Ir3 Mo4 Pt1 (space group Cmm2, No. 35) by optPBE-vdW → calculated E_gap 0.00 eV
Ba2Y2AsP (space group Imma) by hybrid DFT (HSE06) → calculated E_gap 0.00 eV
tin ditelluride (SnTe2) (space group P63/mmc, No. 194) by hybrid DFT (HSE06) → calculated E_gap 0.00 eV
Ga1 In1 Li2 Se4 (space group I-4, No. 82), at p = 3 GPa by B3LYP → calculated E_gap 3.19 eV
Ga2 Se5 (space group C2/m, No. 12) by HSE06+D3(BJ) → calculated E_gap 1.78 eV
SrZnCl4 (space group I41/a) by DSH → calculated E_gap 7.76 eV
Li2CdSnSe2Te2 (space group C2) by hybrid DFT (HSE06) → calculated E_gap 1.86 eV
Al2 Bi1 P1 (space group Pmc21, No. 26) by hybrid DFT (HSE06) → calculated E_gap 0.94 eV
Ga2AlN3 (space group I-4m2), -0.75% biaxial strain in the (110) plane by hybrid DFT (HSE06) → calculated E_gap 3.79 eV [observed: Ga2AlN3 (alloy, P63mc): band gap = 4.09 eV (film, photoluminescence peak)]
Sc2HfIr2 (space group P-3m1) by vdW-DF3-opt2 → calculated E_gap 0.00 eV
Mn3FeB4 (space group Pm) by hybrid DFT (HSE06) → calculated E_gap 0.00 eV
zirconium germanate (ZrGeO4) (space group Cmmm, No. 65) by vdW-DF-cx → calculated E_gap 1.12 eV
cubic indium nitride by HSEsol → calculated E_gap 0.41 eV [observed: band gap = 0.61 eV (zincblende, direct)]
C3 Mo1 N1 Ti3 (space group R3m, No. 160) by DFT (r2SCAN) → calculated E_gap 0.00 eV
As1 P1 Pd1 Rb2 (space group P21/m, No. 11), (001) plane strained biaxially by +1.2% by DD-RSH-CAM → calculated E_gap 1.95 eV
Sn2S3Se (space group C2/m) by rVV10 → calculated E_gap 0.44 eV
lead metastannate (PbSnO3) (space group R-3, No. 148) by r2SCAN+rVV10 → calculated E_gap 3.46 eV [observed: PbSnO3 (Fd-3m): band gap = 2.8 eV (powder, UV-vis diffuse reflectance)]
Nb1 Ta1 V3 (space group Cm, No. 8) by HSE12s → calculated E_gap 0.00 eV
ε-nickel nitride, (10-10) in-plane biaxial strain of +2.4%, no out-of-plane cell relaxation by DFT-PBEsol → calculated E_gap 0.00 eV
open-framework silicon (Si24) (space group Cmcm, No. 63) by hybrid DFT (HSE06) → calculated E_gap 1.03 eV [observed: band gap = 1.3 eV (open-framework Si24, quasidirect)]
Mg1 S1 Se2 Zn2 (space group Cmc21, No. 36) by HISS → calculated E_gap 3.62 eV
Ge2 Mo1 Si2 V3 (space group Pmm2, No. 25) by hybrid DFT (HSE06) → calculated E_gap 0.00 eV
Bi2 Hf1 O6 Sr1 (space group R3, No. 146), at p = 3 GPa by hybrid DFT (HSE06) → calculated E_gap 4.22 eV
Au1 K5 Sb2 (space group R-3m, No. 166) by hybrid DFT (HSE06) → calculated E_gap 1.41 eV